Simulation summary

Al was studied in PBEsol, where its average volume per atom equals 16.2 Å3/atom. As measured, Al (Fm-3m) has a volume of 16.60 Å³/atom (diffraction). In₃Ga₂AlP₆ (P3m1) (under biaxial strain of -2.4% in the (0001) plane) was studied in PBEsol, where its average volume per atom equals 22.0 Å3/atom. Within SevenNet-l3i5 (machine-learned potential), HfMoN₂ (P3̄m1) (at a pressure of 7.5 GPa) is found to have an average volume per atom of 11.0 Å3/atom. rocksalt MnS was studied in LDA (remark: not the ground state), where its average volume per atom equals 13.8 Å3/atom. Experimentally, MnS (Fm-3m) has a volume of 17.82 Å³/atom (diffraction). Y3Sc3InN7 (R3m) (-1.5% uniaxial strain along [0001]) was studied in PBE, where its average volume per atom equals 13.0 Å3/atom. Within PBEsol, RbPbI₂Br (P4/mmm) is found to have an average volume per atom of 45.8 Å3/atom. CuMnSb (I4̄m2) (under biaxial strain of +1.5% in the (110) plane) was studied in MACE-MPA-0 (machine-learned potential), where its average volume per atom equals 19.3 Å3/atom. W₃MoGeSi₇ (Cm) (under biaxial strain of +2.4% in the (001) plane) was studied in SevenNet-l3i5 (machine-learned potential), where its average volume per atom equals 14.3 Å3/atom. Within PBEsol, Sc₃InN₄ (C2/m) (under biaxial strain of -1% in the (001) plane) is found to have an average volume per atom of 11.3 Å3/atom. CoNiSi₄ (P4/mmm) was studied in CHGNet 0.3.0 (machine-learned potential), where its average volume per atom equals 13.1 Å3/atom. Within PET-MAD-S 1.6 (machine-learned potential), KNaAgI3 (Pmm2) is found to have an average volume per atom of 38.9 Å3/atom. Within MACE-MPA-0 (machine-learned potential), In₃AlAs₄ (R3m) is found to have an average volume per atom of 28.0 Å3/atom. Within PBE, ZrN (P63/mmc) is found to have an average volume per atom of 12.8 Å3/atom. In experiments on ZrN (Fm-3m), the volume is 11.99 Å³/atom (diffraction). Nb (at a pressure of 8 GPa) was studied in GFN1-xTB (tight binding), where its average volume per atom equals 17.9 Å3/atom. Measurements on Nb (Im-3m) at ambient pressure find a volume of 18.07 Å³/atom (diffraction). Within PBE, TaNbO₄ (Cmmm) (at a pressure of 6 GPa) is found to have an average volume per atom of 11.9 Å3/atom. Within MACE-MPA-0 (machine-learned potential), HfMoO₄ (Cmmm) is found to have an average volume per atom of 12.6 Å3/atom. CoFeTiO5 (Cm) was studied in PET-OMat-S (machine-learned potential), where its average volume per atom equals 11.1 Å3/atom. In₃Ag₅O₄ (C2/m) (at a pressure of 5 GPa) was studied in SevenNet-l3i5 (machine-learned potential), where its average volume per atom equals 16.6 Å3/atom. Within MACE-MPA-0 (machine-learned potential), Bi2ZrWO8 (C2) (-1.2% biaxial strain in the (010) plane) is found to have an average volume per atom of 13.8 Å3/atom. Within LDA, MoTiS4 (P-3m1) is found to have an average volume per atom of 17.3 Å3/atom. B11 ZrAg was studied in PET-OMat-S (machine-learned potential), where its average volume per atom equals 20.3 Å3/atom. Experiment gives ZrAg (P4/nmm) a volume of 19.85 Å³/atom (diffraction). MgZnGe₂O₆ (R3) was studied in LDA, where its average volume per atom equals 9.7 Å3/atom. ZrSn₃S₈ (R3̄m) (under biaxial strain of +0.75% in the (0001) plane) was studied in r2SCAN, where its average volume per atom equals 24.1 Å3/atom. Within PBE, CoFe3B2 (Fmm2) is found to have an average volume per atom of 8.9 Å3/atom. SnGeSb₄Te₈ (R3̄m) (at a pressure of 4.5 GPa) was studied in rev-vdW-DF2, where its average volume per atom equals 29.1 Å3/atom. Within PBE, NbV₄GaSn₂ (I4/mcm) is found to have an average volume per atom of 16.4 Å3/atom. Within MEAM (force field), MnFeNi6 (P4/mmm) (+1.2% biaxial strain in the (110) plane) is found to have an average volume per atom of 11.4 Å3/atom. M'-YTaO4 (P2/c) (+0.5% biaxial strain in the (100) plane) was studied in PBEsol, where its average volume per atom equals 12.2 Å3/atom. As measured, unstrained YTaO4 (P2/c) has a volume of 12.22 Å³/atom (diffraction). Pt2MnGa (Fm-3m) was studied in PBE, where its average volume per atom equals 15.2 Å3/atom. InN (P-6m2) (at 3 GPa) was studied in GFN1-xTB (tight binding), where its average volume per atom equals 14.8 Å3/atom. As measured, InN (P63mc) at ambient pressure has a volume of 15.39 Å³/atom (diffraction). GaAlB₂Sb₄ (Pmm2) was studied in rVV10, where its average volume per atom equals 26.7 Å3/atom. CdMnS₂ (C2/m) (under biaxial strain of +2% in the (001) plane) was studied in PBE, where its average volume per atom equals 19.7 Å3/atom.